Compound	Space group	System	Functional	Remark	Result	observed
LaPtNiAl	R3m	-	DFT (PBEsol)	-	E_form -0.80 eV/atom	-
Ag2ZnSiO4	Pc	+1.5% biaxial strain parallel to (001)	DFT (PBEsol)	-	cell volume per atom 12.9 A^3/atom	unstrained Ag2ZnSiO4 (Pc): volume 12.98 Å³/atom (diffraction)
Sr4BaS5	I4/mmm	-	DFT-LDA	-	E_form -2.29 eV/atom	-
RuAl2	Fddd	at 3 GPa	PET-MAD-S 1.6 (machine-learned potential)	-	cell volume per atom 13.5 A^3/atom	-
RbSr2TaO5	Immm	-	HSE06 hybrid DFT	-	computed band-gap energy 4.88 eV	-
SiGe7	P-4m2	-	DFT-LDA	-	cell volume per atom 22.2 A^3/atom	-
Zn2SSe	P-4m2	under 3 GPa	r2SCAN meta-GGA	without LO-TO splitting	top zone-centre optical mode 333 cm^-1	-
InGaY4Sb6	Cm	-	r2SCAN+SOC	-	cell volume per atom 35.0 A^3/atom	-
In2B4N3P3	C222	-	TM	-	electronic DOS in a window of about ±0.4 eV centered on the Fermi energy 0.168 states/eV per atom	-
In3GaPSb3	Amm2	-	DFT-LDA	-	electronic DOS in a window of about ±0.4 eV centered on the Fermi energy 0.133 states/eV per atom	-
Ag2HgSbTe4	I-42m	-	r2SCAN meta-GGA	-	computed band-gap energy 0.00 eV	-
Zn6Se5S	P31m	-	r2SCAN+D3(BJ)	-	cell volume per atom 21.8 A^3/atom	-
MgHgSe2	P-4m2	+3.6% biaxial strain parallel to (001)	r2SCAN meta-GGA	-	unit cell dimension a 4.471 Å; c 5.640 Å; theoretical density 5.640 g/cc; average nearest-neighbor distance 2.618 Å; shortest Se–X distance (X in the first shell) 2.591 Å; longest Se bond length in the first coordination shell 2.697 Å	-
wurtzite boron phosphide	-	-	PET-OMAD-S (machine-learned potential)	-	arithmetic mean of the Voigt and Reuss shear moduli 137.6 GPa; Young's modulus E in the Hill approximation 321.9 GPa; Poisson's ratio ν_H in the Hill approximation 0.170; v_L (polycrystal) 10.73 km/s; polycrystalline shear wave velocity 6.770 km/s; Debye temperature from elastic constants 981.1 K	BP (F-43m): shear modulus 136 GPa, Young's modulus 362 GPa (polycrystal, nanoindentation), Poisson's ratio 0.15 (polycrystal, derived from nanoindentation modulus and X-ray bulk modulus); BP (adamantine, F-43m): Debye temperature 975 K (single crystal)
AlB2-type zirconium diboride	-	under +1.5% shear between [0001] and [1-100]	HISS	without LO-TO splitting	top zone-centre optical mode 827 cm^-1	-
Nb2Mo3	I4/mmm	-	SevenNet-0 (machine-learned potential)	-	E_form -0.18 eV/atom	-